First-principles data

DFT-PBEsol gives ordered MgSe0.25Te0.75 (P-4m2) (+1.5% biaxial strain parallel to (100)) (remark: without LO-TO splitting) a highest zone-center phonon frequency of 288 cm-1.
SevenNet-l3i5+D3(BJ) (machine-learned potential) gives GaAlP2 (P3m1) (at 0.5 GPa) (remark: without LO-TO splitting) a highest zone-center phonon frequency of 425 cm-1.
DFT-PBEsol gives KPrH2 (P-3m1) (remark: without LO-TO splitting) a highest zone-center phonon frequency of 748 cm-1.
PET-OMat-S (machine-learned potential) predicts that RbO4Cl (F-43m) (on the lattice of CsO4Cl) (remark: without LO-TO splitting) has a highest zone-center phonon frequency of 1007 cm-1.
SevenNet-0 (machine-learned potential) predicts that PbSnO2Te (I4mm) (remark: without LO-TO splitting) has a highest zone-center phonon frequency of 456 cm-1.
PET-OMAD-S (machine-learned potential) predicts that H2SnMoO6 (R-3) (remark: without LO-TO splitting) has a highest zone-center phonon frequency of 1318 cm-1.
DFT (LDA) predicts that AgAl2Au (Cmmm) (remark: without LO-TO splitting) has a highest zone-center phonon frequency of 319 cm-1.
As measured, unstrained BN (hexagonal, AA' stacking, P63/mmc) has a highest zone-centre phonon of 1366 cm⁻¹ (Raman spectroscopy). non-SCC DFTB (tight binding) predicts that w-BN (P6_3mc) (+1.2% biaxial strain parallel to (0001)) (remark: without LO-TO splitting) has a highest zone-center phonon frequency of 944 cm-1.
DFT-PBEsol gives Ba2ZrSnO6 (Fm-3m) (cell parameters taken from Ba2TiSnO6) (remark: without LO-TO splitting) a highest zone-center phonon frequency of 870 cm-1.
DFT-PBEsol predicts that InGa2ScN4 (P3m1) (remark: without LO-TO splitting) has a highest zone-center phonon frequency of 678 cm-1.
DFT-PBEsol predicts that ordered Cd0.5Hg0.5Te (P3m1) (1 GPa) (remark: without LO-TO splitting) has a highest zone-center phonon frequency of 150 cm-1.
In the lab, Sn (alpha (diamond cubic), Fd-3m) shows a highest zone-centre phonon of 196.7 cm⁻¹ (film, 300 K, Raman mapping). DFT-r2SCAN gives α-Sn (Fd-3m) (remark: without LO-TO splitting) a highest zone-center phonon frequency of 190 cm-1.
EAM (force field) predicts that Fe7Co (Cmmm) (remark: without LO-TO splitting) has a highest zone-center phonon frequency of 317 cm-1.
DFT-PBEsol predicts that ordered Ta0.5Nb0.5P (Imm2) (+2% biaxial strain parallel to (100)) (remark: without LO-TO splitting) has a highest zone-center phonon frequency of 386 cm-1.
PET-OMAD-S+D3(BJ) (machine-learned potential) predicts that ordered AlSb0.25As0.75 (P-43m) (+1.5% biaxial strain parallel to (001)) (remark: without LO-TO splitting) has a highest zone-center phonon frequency of 381 cm-1.
PET-MAD-S 1.6 (machine-learned potential) gives beta-Sn3N4 (+2% biaxial strain parallel to (0001)) (remark: without LO-TO splitting) a highest zone-center phonon frequency of 726 cm-1.